Calculated properties

GaH2Rb (space group Pnma), Cs_Rb, 1/16 substitution; DFT (r2SCAN); calculated width of the largest electronic gap close to EF: 1.716 eV; calculated energy separation between the highest filled and lowest empty states: 1.716 eV
Ga2STe2 (space group Imm2), (100) facet, film thickness 6.2 Å; DFT (r2SCAN); electron affinity: 4.03 eV
TaMnB4 (space group P6/mmm), neutral B vacancy, 48-atom cell; DFT (PBEsol) (remark: doubtful); net μ_spin per cell: 0.164 μ_B
D022 Al3Ti, Au_Al (site 1 of 2), 1/27 substitution; DFT (r2SCAN); length of lattice vector a: 3.839 Å; unit-cell edge length c: 8.546 Å; average bond length at the dopant site (12 nearest neighbors): 2.833 Å; relative change in volume per atom: 0.596 %
O4SbV (space group I4_1md), neutral vanadium-on-antimony antisite, 24-atom supercell; DFT (r2SCAN); net μ_spin per cell: 8 μ_B; maximum spin magnetic moment on a single atom: 1.551 μ_B
Ag2CdGeS4 (space group Pmn2_1); OFR2; calculated band gap: 0.73 eV; vs lab value: Ag2CdGeS4 (Pna21): band gap 2.32 eV (UV/vis/NIR diffuse reflectance)
Ag2Co2Cu, (001)-oriented slab, thickness ≈ 11 Å, indices referred to the ordered cell, Ru substituted for the outermost Ag; hybrid DFT (HSE06); magnetic moment per atom: 1.18 Bohr magnetons per atom
HfN4NbZr2 (space group P4/mmm); DFT (PBEsol); bulk modulus: 284 GPa